Simulation summary

Formula & Space group & Case & Functional & Remark & Result & measured \\
\hline
Al2CO & R-3m & +2.25% biaxial strain in the (10-10) plane & PET-OMat-S (machine-learned potential) & - & mean κ$_{lat}$ (T = 300 K) 7.065 W m-1 K-1; κ$_{L}$ perpendicular to c at 300 K 7.762 W m-1 K-1; lattice thermal conductivity parallel to c (300 K) 5.671 W m-1 K-1; κ$_{l}$,avg (300 K, no isotope scattering) 7.071 W m-1 K-1 & - \\
Ag2HgSnS3Se & Cm & - & BEEF-vdW & - & calculated electronic band gap 0.00 eV & - \\
ordered GeS$_{0.2}$Se$_{0.2}$Te$_{0.6}$ & Cm & - & PET-MAD-S 1.6 (machine-learned potential) & - & cell volume per atom 25.8 Å³ per atom & - \\
BaRh$_{2}$Cu$_{3}$ & P6/mmm & - & DFT-PBEsol & - & average DOS within approximately ±0.2 eV of the Fermi level 0.754 states/eV per atom; Voigt–Reuss–Hill shear modulus 42.88 GPa; Young's modulus E in the Hill approximation 114.7 GPa; elastic constant C$_{11}$ 146.3 GPa; elastic constant C$_{12}$ 85.60 GPa; elastic constant C$_{13}$ 96.38 GPa & - \\
MgCdZnS$_{3}$ & P3m1 & -2.4% biaxial strain in the (0001) plane & DFT (r2SCAN) & - & out-of-plane strain ε$_{⊥}$ for the (0001) orientation 1.827 % & - \\
CdMnS$_{2}$ & Pmm2 & - & hybrid DFT (HSE06) & not the ground state & wavenumber of the lowest-lying optical phonon at the Brillouin zone centre (negative if imaginary) 40.31 cm-1 & - \\
Sr$_{3}$Al$_{2}$O$_{6}$ & I4/mmm & +0.8% biaxial strain in the (001) plane & DFT-PBEsol & - & wavenumber of the lowest-lying optical phonon at the Brillouin zone centre (negative if imaginary) 98.07 cm-1; mean κ$_{lat}$ (T = 300 K) 7.424 W m-1 K-1; κ$_{L}$ perpendicular to c at 300 K 8.302 W m-1 K-1; lattice thermal conductivity parallel to c (300 K) 5.668 W m-1 K-1; κ$_{l}$,avg (300 K, no isotope scattering) 7.444 W m-1 K-1 & - \\
NbW$_{3}$Ru$_{2}$C$_{3}$ & P3m1 & - & PET-MAD-S 1.6 (machine-learned potential) & - & wavenumber of the lowest-lying optical phonon at the Brillouin zone centre (negative if imaginary) 50.07 cm-1 & - \\
Ru$_{5}$Ga & Cmmm & on the lattice of Fe5Ga & MACE-MPA-0 (machine-learned potential) & - & wavenumber of the lowest-lying optical phonon at the Brillouin zone centre (negative if imaginary) 78.81 cm-1 & - \\
Ag$_{2}$SnGeBr$_{6}$ & R3 & -4.5% uniaxial strain along [0001] & hybrid DFT (HSE06) & - & lattice parameter along the a axis 7.560 angstrom; unit-cell edge length c 19.88 angstrom; D$_{calc}$ 4.489 g/cc; average nearest-neighbor distance 2.675 angstrom; minimum distance from Br to its nearest neighbors 2.560 angstrom; distance from bromine to the furthest atom in its first coordination sphere 3.400 angstrom & - \\
Cu3Co & R-3m & - & DFT-PBEsol & without LO-TO splitting & highest Γ-point phonon frequency 281 cm-1 & - \\
CaPtAl$_{2}$ & R3m & on the lattice of BaPtAl2 & DFT (r2SCAN) & - & electron-phonon resistivity at 300 K 25.4 micro-ohm cm & - \\
MnFe$_{2}$Si & Fm-3m & -1.6% biaxial strain in the (110) plane & hybrid DFT (HSE06) & - & calculated electronic band gap 0.00 eV & - \\
Mg$_{2}$SSe & R-3m & -0.5% biaxial strain in the (0001) plane & hybrid DFT (HSE06) & - & calculated smallest valence-to-conduction band gap at the same k-point 3.723 eV; strain energy 0.544 meV/atom; mean in-plane normal stress in the tension-positive convention -0.824 GPa & - \\
CdI2-type SiS$_{2}$ & - & -1.5% biaxial strain in the (0001) plane & MACE-MPA-0+D3(BJ) (machine-learned potential) & without LO-TO splitting & highest Γ-point phonon frequency 504 cm-1 & unstrained SiS2 (bulk chain structure of edge-sharing tetrahedra, Ibam): highest zone-centre phonon 630 cm⁻¹ (Raman) \\
CdAgCl$_{3}$ & P-31m & - & DFT-PBEsol & - & static relative permittivity 7.6 & - \\
ilmenite-type NaNbO$_{3}$ & R-3 & +1% biaxial strain in the (0001) plane & SevenNet-l3i5 (machine-learned potential) & - & cell volume per atom 13.7 Å³ per atom & unstrained NaNbO3 (R-3): volume 12.83 Å³/atom (diffraction) \\
ZnIn$_{2}$ZrN$_{4}$ & I-4 & - & DFT-PBEsol & without LO-TO splitting & highest Γ-point phonon frequency 676 cm-1 & - \\
W$_{3}$TaSi$_{2}$C$_{6}$ & P3m1 & - & DFT (LDA) & - & cell volume per atom 11.8 Å³ per atom & - \\
Te & P3121 & +3% shear strain between [0001] and [1-100] & hybrid DFT (HSE06) & - & wavenumber of the lowest-lying optical phonon at the Brillouin zone centre (negative if imaginary) 82.13 cm-1 & - \\
In$_{3}$GaP$_{3}$As & Pm & -2.25% biaxial strain in the (001) plane & DFT-PBEsol & without LO-TO splitting & highest Γ-point phonon frequency 354 cm-1 & - \\
CoTlSi & P2$_{1}$/m & - & hybrid DFT (HSE06) & - & calculated electronic band gap 0.00 eV & - \\
Fr$_{3}$CsBr$_{4}$Cl$_{4}$ & Amm2 & - & DFT-PBEsol & - & S-wave velocity of the polycrystalline material 1.058 km s⁻¹; Debye temperature derived from elastic moduli 101.5 K & - \\
Sc$_{3}$Tl$_{2}$InS$_{6}$ & C2/m & - & DFT-PBEsol & doubtful & m$_{e}$* 0.89 mₑ & - \\